First-principles data

RuCrY2O7 [No. 74] / r²SCAN+U / plasma frequency 0.98 eV / rms Fermi velocity 1.60 ×10⁵ m/s / resistivity times mean free path 85.1 ×10⁻¹⁶ Ω m² / lowest plasma frequency 0.94 eV / highest plasma frequency 1.02 eV / resistivity times mean free path along best axis 78.2 ×10⁻¹⁶ Ω m²
In3CuLa2 [No. 25] / r2SCAN / plasma frequency 3.33 eV / rms Fermi velocity 4.38 ×10⁵ m/s / resistivity times mean free path 21.2 ×10⁻¹⁶ Ω m² / lowest plasma frequency 2.57 eV / highest plasma frequency 4.34 eV / resistivity times mean free path along best axis 11.7 ×10⁻¹⁶ Ω m²
CdHf [No. 129] / r2SCAN / plasma frequency 4.64 eV / rms Fermi velocity 5.97 ×10⁵ m/s / resistivity times mean free path 15.6 ×10⁻¹⁶ Ω m² / lowest plasma frequency 4.10 eV / highest plasma frequency 4.89 eV / resistivity times mean free path along best axis 14.3 ×10⁻¹⁶ Ω m²
2H-NbSe2 [No. 194] / r²SCAN+rVV10 / plasma frequency 1.53 eV / rms Fermi velocity 2.73 ×10⁵ m/s / resistivity times mean free path 64.3 ×10⁻¹⁶ Ω m² / lowest plasma frequency 1.33 eV / highest plasma frequency 1.62 eV / resistivity times mean free path along best axis 57.7 ×10⁻¹⁶ Ω m²; vs measured: plasma energy 1.21 eV (along c, conductivity sum rule to 8)
Hf2Ti4Sn3N3 [C2/c] / r2SCAN / plasma frequency 3.98 eV / rms Fermi velocity 4.05 ×10⁵ m/s / resistivity times mean free path 14.3 ×10⁻¹⁶ Ω m² / lowest plasma frequency 2.30 eV / highest plasma frequency 4.66 eV / resistivity times mean free path along best axis 10.9 ×10⁻¹⁶ Ω m²
GaRhSr [No. 129] / r2SCAN / plasma frequency 1.27 eV / rms Fermi velocity 2.59 ×10⁵ m/s / resistivity times mean free path 86.7 ×10⁻¹⁶ Ω m² / lowest plasma frequency 1.27 eV / highest plasma frequency 1.28 eV / resistivity times mean free path along best axis 85.4 ×10⁻¹⁶ Ω m²
AuYbSi [No. 44] / r2SCAN / plasma frequency 3.21 eV / rms Fermi velocity 3.86 ×10⁵ m/s / resistivity times mean free path 19.4 ×10⁻¹⁶ Ω m² / lowest plasma frequency 2.81 eV / highest plasma frequency 3.52 eV / resistivity times mean free path along best axis 15.9 ×10⁻¹⁶ Ω m²
Au2RuY3 [No. 123] / r2SCAN / plasma frequency 4.91 eV / rms Fermi velocity 6.15 ×10⁵ m/s / resistivity times mean free path 13.1 ×10⁻¹⁶ Ω m² / lowest plasma frequency 4.83 eV / highest plasma frequency 5.07 eV / resistivity times mean free path along best axis 12.5 ×10⁻¹⁶ Ω m²
Ga5CoSc3 [No. 38] / r2SCAN / plasma frequency 1.63 eV / rms Fermi velocity 2.92 ×10⁵ m/s / resistivity times mean free path 58.0 ×10⁻¹⁶ Ω m² / lowest plasma frequency 1.35 eV / highest plasma frequency 1.96 eV / resistivity times mean free path along best axis 43.0 ×10⁻¹⁶ Ω m²
AgRhMg2 [No. 225] / r2SCAN / plasma frequency 6.65 eV / rms Fermi velocity 8.59 ×10⁵ m/s / resistivity times mean free path 9.98 ×10⁻¹⁶ Ω m²
Sn3Zn4Ba2Ge [No. 115] / r2SCAN / plasma frequency 4.64 eV / rms Fermi velocity 8.98 ×10⁵ m/s / resistivity times mean free path 22.9 ×10⁻¹⁶ Ω m² / lowest plasma frequency 2.28 eV / highest plasma frequency 5.45 eV / resistivity times mean free path along best axis 17.4 ×10⁻¹⁶ Ω m²
Ga5Ag13 [No. 6] / r2SCAN / plasma frequency 5.58 eV / rms Fermi velocity 9.28 ×10⁵ m/s / resistivity times mean free path 15.5 ×10⁻¹⁶ Ω m² / lowest plasma frequency 5.31 eV / highest plasma frequency 5.74 eV / resistivity times mean free path along best axis 14.6 ×10⁻¹⁶ Ω m²
GaFeMoC [No. 164] / r2SCAN / plasma frequency 2.92 eV / rms Fermi velocity 3.12 ×10⁵ m/s / resistivity times mean free path 22.1 ×10⁻¹⁶ Ω m² / lowest plasma frequency 1.10 eV / highest plasma frequency 3.49 eV / resistivity times mean free path along best axis 16.1 ×10⁻¹⁶ Ω m²
Zn3CuPt4Ba2 [No. 115] / r2SCAN / plasma frequency 3.48 eV / rms Fermi velocity 5.94 ×10⁵ m/s / resistivity times mean free path 28.8 ×10⁻¹⁶ Ω m² / lowest plasma frequency 2.54 eV / highest plasma frequency 3.87 eV / resistivity times mean free path along best axis 25.1 ×10⁻¹⁶ Ω m²
Ga2AuTi [No. 63] / r2SCAN / plasma frequency 2.79 eV / rms Fermi velocity 4.51 ×10⁵ m/s / resistivity times mean free path 29.1 ×10⁻¹⁶ Ω m² / lowest plasma frequency 2.08 eV / highest plasma frequency 3.71 eV / resistivity times mean free path along best axis 16.2 ×10⁻¹⁶ Ω m²
Zr2TiAu [P42/mmc] / r2SCAN / plasma frequency 2.44 eV / rms Fermi velocity 2.36 ×10⁵ m/s / resistivity times mean free path 22.0 ×10⁻¹⁶ Ω m² / lowest plasma frequency 2.24 eV / highest plasma frequency 2.53 eV / resistivity times mean free path along best axis 21.5 ×10⁻¹⁶ Ω m²
Sn2Ru2BaB [No. 123] / r2SCAN / plasma frequency 3.29 eV / rms Fermi velocity 5.06 ×10⁵ m/s / resistivity times mean free path 25.3 ×10⁻¹⁶ Ω m² / lowest plasma frequency 3.03 eV / highest plasma frequency 3.75 eV / resistivity times mean free path along best axis 21.5 ×10⁻¹⁶ Ω m²
Ca2Pt4Ge3Si [P-4m2] / r2SCAN / plasma frequency 4.88 eV / rms Fermi velocity 6.49 ×10⁵ m/s / resistivity times mean free path 13.7 ×10⁻¹⁶ Ω m² / lowest plasma frequency 1.95 eV / highest plasma frequency 5.81 eV / resistivity times mean free path along best axis 9.59 ×10⁻¹⁶ Ω m²
CuZnSn [F-43m] / r2SCAN / plasma frequency 8.35 eV / rms Fermi velocity 12.7 ×10⁵ m/s / resistivity times mean free path 9.17 ×10⁻¹⁶ Ω m²
Bi6Sn2Ca5 [No. 55] / r²SCAN+rVV10 / plasma frequency 0.23 eV / rms Fermi velocity 2.46 ×10⁵ m/s / lowest plasma frequency 0.19 eV / highest plasma frequency 0.28 eV
AuCu2Pt [No. 225] / r2SCAN / plasma frequency 6.57 eV / rms Fermi velocity 8.41 ×10⁵ m/s / resistivity times mean free path 10.3 ×10⁻¹⁶ Ω m²
ZnZr4S8 [R-3m] / r2SCAN / plasma frequency 2.59 eV / rms Fermi velocity 3.42 ×10⁵ m/s / resistivity times mean free path 26.9 ×10⁻¹⁶ Ω m² / lowest plasma frequency 1.97 eV / highest plasma frequency 2.85 eV / resistivity times mean free path along best axis 22.7 ×10⁻¹⁶ Ω m²
Sc2Ba2Sb2S [No. 139] / r²SCAN+rVV10 / plasma frequency 2.11 eV / rms Fermi velocity 2.34 ×10⁵ m/s / resistivity times mean free path 29.6 ×10⁻¹⁶ Ω m² / lowest plasma frequency 1.49 eV / highest plasma frequency 2.36 eV / resistivity times mean free path along best axis 24.4 ×10⁻¹⁶ Ω m²
Au2Ag5Te4 [No. 12] / r²SCAN+rVV10 / plasma frequency 2.03 eV / rms Fermi velocity 3.88 ×10⁵ m/s / resistivity times mean free path 49.5 ×10⁻¹⁶ Ω m² / lowest plasma frequency 0.83 eV / highest plasma frequency 2.97 eV / resistivity times mean free path along best axis 24.5 ×10⁻¹⁶ Ω m²
Ni4TbB [No. 191] / r2SCAN / plasma frequency 3.59 eV / rms Fermi velocity 4.13 ×10⁵ m/s / resistivity times mean free path 16.4 ×10⁻¹⁶ Ω m² / lowest plasma frequency 2.74 eV / highest plasma frequency 4.87 eV / resistivity times mean free path along best axis 9.31 ×10⁻¹⁶ Ω m²
Cu4ZrY3 [No. 123] / r2SCAN / plasma frequency 3.97 eV / rms Fermi velocity 4.89 ×10⁵ m/s / resistivity times mean free path 15.9 ×10⁻¹⁶ Ω m² / lowest plasma frequency 2.64 eV / highest plasma frequency 4.49 eV / resistivity times mean free path along best axis 12.3 ×10⁻¹⁶ Ω m²
Fe3Mn [No. 139] / r2SCAN / plasma frequency 3.50 eV / rms Fermi velocity 3.68 ×10⁵ m/s / resistivity times mean free path 17.2 ×10⁻¹⁶ Ω m² / lowest plasma frequency 3.12 eV / highest plasma frequency 3.67 eV / resistivity times mean free path along best axis 15.6 ×10⁻¹⁶ Ω m²
Al8ScCa3 [No. 156] / r2SCAN / plasma frequency 4.18 eV / rms Fermi velocity 5.26 ×10⁵ m/s / resistivity times mean free path 16.0 ×10⁻¹⁶ Ω m² / lowest plasma frequency 4.09 eV / highest plasma frequency 4.37 eV / resistivity times mean free path along best axis 14.6 ×10⁻¹⁶ Ω m²
PtIrCaSi2 [No. 119] / r2SCAN / plasma frequency 4.23 eV / rms Fermi velocity 5.96 ×10⁵ m/s / resistivity times mean free path 17.1 ×10⁻¹⁶ Ω m² / lowest plasma frequency 4.05 eV / highest plasma frequency 4.56 eV / resistivity times mean free path along best axis 15.9 ×10⁻¹⁶ Ω m²
Zr6AgAl [I4/mmm] / r2SCAN / plasma frequency 3.78 eV / rms Fermi velocity 3.19 ×10⁵ m/s / resistivity times mean free path 12.4 ×10⁻¹⁶ Ω m² / lowest plasma frequency 2.71 eV / highest plasma frequency 4.21 eV / resistivity times mean free path along best axis 9.82 ×10⁻¹⁶ Ω m²
Rh2CeP2 [No. 129] / r2SCAN / plasma frequency 2.13 eV / rms Fermi velocity 2.22 ×10⁵ m/s / resistivity times mean free path 27.6 ×10⁻¹⁶ Ω m² / lowest plasma frequency 2.06 eV / highest plasma frequency 2.26 eV / resistivity times mean free path along best axis 24.4 ×10⁻¹⁶ Ω m²
SnAu6AgBa2 [No. 12] / r2SCAN / plasma frequency 3.04 eV / rms Fermi velocity 5.24 ×10⁵ m/s / resistivity times mean free path 29.9 ×10⁻¹⁶ Ω m² / lowest plasma frequency 2.04 eV / highest plasma frequency 3.63 eV / resistivity times mean free path along best axis 22.1 ×10⁻¹⁶ Ω m²